Simulation summary

orthorhombic LuReMn (#74) by DFT-r2SCAN -> net spin moment 0.00 Bohr magnetons per atom
tetragonal AgAlSi2P4 (#82) by HSEsol -> net spin moment 0.00 Bohr magnetons per atom
monoclinic Bi2ScGaO6 (#8) by vdW-DF3-opt2 -> heat of formation -2.08 eV/atom
orthorhombic CoPt2 (#71) by DFT-r2SCAN -> ρ 17.65 g/cc, E_hull (compound itself excluded from the hull) 51 meV/atom, cohesive energy of the solid 5.46 eV/atom, electronic DOS g(EF) 0.66 per eV per atom
cubic ScNi2Ga (#225) by DFT-PBE -> modulus of rigidity (G) 49 GPa, E-modulus 131 GPa
monoclinic MgMnGe2O6 (#15) by r2SCAN+U -> maximum local magnetic moment 4.21 μ_B, spontaneous magnetization 0.00 T, E(lowest non-FM order) − E(FM) -15 meV per magnetic atom
LiCrSnO4 (Imma), metal: Li, role: anode by DFT-r2SCAN -> average potential for lithium uptake down to 0.05 V 0.94 V, Li storage capacity down to 0.05 V 1220 mAh/g, volume change on Li uptake down to 0.05 V 153 %
tetragonal AcB2Cl (#139) by r2SCAN+rVV10 -> ρ 6.51 g/cc, E_hull (compound itself excluded from the hull) 107 meV/atom, cohesive energy of the solid 5.69 eV/atom, electronic DOS g(EF) 0.14 per eV per atom
Mn3O5 (C2/c) by r2SCAN+U -> volume per atom 10.2 A^3/atom
trigonal LaCrIrO6 (#149) by r2SCAN with spin-orbit coupling, self-consistent -> self-consistent r2SCAN magnetocrystalline anisotropy constant K 21.32 MJ/m³, E_MCA per magnetic atom (self-consistent r2SCAN+SOC) 7.868 meV
LiBa2AgAs2 (P-6m2) by DD-RSH-CAM with spin-orbit coupling -> computed Eg 1.02 eV
cubic HfCoSn (#216) by DFT-r2SCAN -> maximum local magnetic moment 1.01 μ_B, spontaneous magnetization 0.00 T, magnitude of the spin polarization at the Fermi level 0.0 %, E(lowest non-FM order) − E(FM) -14 meV per magnetic atom
hexagonal LuScFe3Co (#186) by DFT-r2SCAN -> volume per atom 15.1 A^3/atom
cubic Tm2CdS4 (#227) by DFT-r2SCAN -> heat of formation -1.97 eV/atom
tetragonal P (#139) by optB86b-vdW -> volume per atom 15.5 A^3/atom; vs experiment: P (Cmce): volume 19.03 Å³/atom (293 K, diffraction)
triclinic CoFeF6 (#2) by r2SCAN+U -> heat of formation -2.38 eV/atom